[r2SCAN meta-GGA] IrBiAs (P21/c): field gradient Vzz (Ir) = 9.97 ×10²¹ V/m², field gradient's asymmetry (Ir) = 0.65, quadrupole coupling size (Ir) = 197 MHz, highest NQR line (Ir) = 105 MHz
[r²SCAN+rVV10 with HSE06 band edges] Sn2TeSe6 (C2/m), N at the Se position, crystallographic site 4i, (x, y, z) = (0.17, 0, 0.09): transition level above valence band (0/-1) = 0.01 eV, transition level below conduction band (0/-1) = 0.58 eV
[r2SCAN meta-GGA] Na2BiF6 (P42/mnm): hole mass (in the ab plane) = 22 m_e, hole mass (along c) = 15 m_e
[r2SCAN meta-GGA] BaAgAuZn (R3m): field gradient Vzz (Au) = 26.6 ×10²¹ V/m², field gradient's asymmetry (Au) = 0.00, quadrupole coupling size (Au) = 351 MHz, highest NQR line (Au) = 176 MHz
[r²SCAN with HSE06 band edges] Li3NbO4 (I-43m), F at the O position, 24g site at (0.12, 0.12, 0.64): transition level below conduction band (+1/0) = 0.88 eV, transition level below conduction band (0/-1) = 0.58 eV
[r2SCAN meta-GGA] Sr2PdCu4Sb3 (P-4m2) (remark: metallic, and in good metals electrons carry most of the heat): bulk over shear modulus = 3.63, longitudinal sound speed = 3.80 km/s, transverse sound speed = 1.70 km/s, mean sound speed = 1.92 km/s, Debye temperature = 207 K, minimum lattice thermal conductivity = 0.53 W/(m K)
[r²SCAN+U] Ca3CoFeO6 (R-3c): energy above hull = 0.0 meV/atom, density = 4.45 g/cm³
[r2SCAN meta-GGA] YbPb (P4/mmm): phonon energy below which half of the resistivity at 77 K lies = 6.8 meV
[GW (G₀W₀@r²SCAN)] Cu2Ga2Se3S (C2): theoretical least direct gap = 1.54 eV, theoretical band gap with spin-orbit coupling = 1.53 eV, theoretical least direct gap with spin-orbit coupling = 1.53 eV [experiment: CuGaS0.5Se1.5 (alloy, I-42d): band gap 1.87 eV (experimental value quoted from Samanta)]
[HSE06 + spin-orbit coupling] LaZr2F11 (Ibam), electrons as charge carriers: Seebeck coefficient at 900 K (doping 1e+18 per cm³) = -773 μV/K, Seebeck coefficient at 900 K (doping 1e+19 per cm³) = -574 μV/K, Seebeck coefficient at 900 K (doping 1e+20 per cm³) = -376 μV/K, Seebeck coefficient at 900 K (doping 1e+21 per cm³) = -176 μV/K
[r²SCAN with HSE06 band edges] fergusonite LuNbO4, Ti at the Nb position: transition level above valence band (0/-1) = 0.97 eV, transition level below conduction band (0/-1) = 4.26 eV
[r2SCAN meta-GGA] LiFePt6 (Fm-3m): field gradient Vzz (Pt) = -7.83 ×10²¹ V/m², field gradient's asymmetry (Pt) = 0.70
[r²SCAN+rVV10 with HSE06 band edges] KCdSb (P4/nmm), Mn at the Cd position, growth conditions giving the lowest defect formation energy: formation energy with Fermi level at valence band top (charge +1) = 0.63 eV, formation energy with Fermi level at valence band top (charge 0) = 0.16 eV
[r2SCAN meta-GGA] ZrRu2IrB (P4/mmm): field gradient Vzz (Ru) = -5.19 ×10²¹ V/m², field gradient's asymmetry (Ru) = 0.84
[r²SCAN+U] MnV(PO4)2F2 (P-1): rms displacement at 298 K (Mn, a) = 0.087 Å, rms displacement at 298 K (Mn, b) = 0.064 Å, rms displacement at 298 K (Mn, c) = 0.072 Å, rms displacement at 298 K (V, a) = 0.065 Å, rms displacement at 298 K (V, b) = 0.086 Å, rms displacement at 298 K (V, c) = 0.072 Å
[r2SCAN meta-GGA] Co2NiInC (P4/mmm) (remark: With all its spins parallel, the crystal lies 31 meV per spin above this order in r2SCAN, which is far more than in the model. So its spins don't follow the model, and none of these values can be relied on): mean spins with what they induce (Co) = 0.75 μB
[r2SCAN meta-GGA] TlPdTc2O8 (P-1): hole mass (at 9° from b) = 2.2 m_e, hole mass (at 17° from the normal to the ab plane) = 10 m_e, hole mass (at 18° from a) = 34 m_e
[r²SCAN with HSE06 band edges] rhombohedral AlF3, Si at the Al position, growth conditions giving the lowest defect formation energy: formation energy with Fermi level at valence band top (charge +1) = -5.57 eV, formation energy with Fermi level at valence band top (charge 0) = 3.94 eV, formation energy with Fermi level at valence band top (charge -1) = 12.08 eV
[r²SCAN + spin-orbit coupling] NiRh4CuGa2 (P4/mmm): magnetic anisotropy constant = -0.28 MJ/m³, magnetic anisotropy energy = -0.18 meV per magnetic atom
[r2SCAN meta-GGA] SbTe3O8 (Ia-3): volume = 15.5 Å³ per atom
[HSE06 + spin-orbit coupling] SrBiSbO6 (P-31c), positive charge carriers (holes) (remark: The holes are so heavy that they may hop rather than move in bands, which the calculation assumes): Seebeck coefficient at 600 K (doping 1e+18 per cm³) = 848 μV/K, Seebeck coefficient at 600 K (doping 1e+19 per cm³) = 650 μV/K, Seebeck coefficient at 600 K (doping 1e+20 per cm³) = 452 μV/K, Seebeck coefficient at 600 K (doping 1e+21 per cm³) = 255 μV/K
[r2SCAN meta-GGA] YMn3Ni2 (Amm2): net magnetic moment = 0.00 μB per atom
[r2SCAN meta-GGA] Rh2CrIn (I4/mmm): energy above hull = 21 meV/atom
[r²SCAN + spin-orbit coupling] TiTe (P63/mmc): orbital moments (spins along c, Te) = 0.003 μB, orbital moments (spins along a, Ti) = -0.016 μB, orbital moments (spins along a, Te) = 0.002 μB
[r²SCAN + spin-orbit coupling] TiAu4 (I4/m): orbital moments (spins along c, Ti) = 0.036 μB, orbital moments (spins along a, Ti) = 0.056 μB
[r²SCAN+rVV10] single-layer Bi2Te3 contacted by VTe2: change of vacuum level on adding the sheet = -0.027 eV
[r2SCAN meta-GGA] CaIrPtGa2 (P4/nmm), Mössbauer hyperfine parameters of 193Ir: quadrupole splitting (Ir) = 4.15 mm/s, field gradient Vzz (Ir) = 26.9 ×10²¹ V/m², field gradient's asymmetry (Ir) = 0.00
[r2SCAN meta-GGA] La2NiIr (Amm2), Mössbauer hyperfine parameters of 193Ir: quadrupole splitting (Ir) = 2.45 mm/s, field gradient Vzz (Ir) = 15.8 ×10²¹ V/m², field gradient's asymmetry (Ir) = 0.20
[G0W0 and the Wannier-Mott model, for the lowest exciton, which may be dark or indirect] CuP2 (P21/c), on the r2SCAN structure (remark: with the binding by the Wannier–Mott model): theoretical optical gap = 1.42 eV [experiment: band gap 1.51 eV (optical absorption edge at room temperature)]
[HSE06 hybrid DFT] Ce2O2IBr (P4mm): sizes of the largest moments within atomic spheres (Ce) = 0.94 μB
[r2SCAN meta-GGA] PON (I212121): rms displacement at 298 K (P, a) = 0.064 Å, rms displacement at 298 K (P, b) = 0.064 Å, rms displacement at 298 K (P, c) = 0.062 Å, rms displacement at 298 K (O, a) = 0.084 Å, rms displacement at 298 K (O, b) = 0.075 Å, rms displacement at 298 K (O, c) = 0.085 Å
[r²SCAN+rVV10] Cs4AgAuAs2 (C2/m): field gradient Vzz (Au) = -52.6 ×10²¹ V/m², field gradient's asymmetry (Au) = 0.01, quadrupole coupling size (Au) = 695 MHz, highest NQR line (Au) = 348 MHz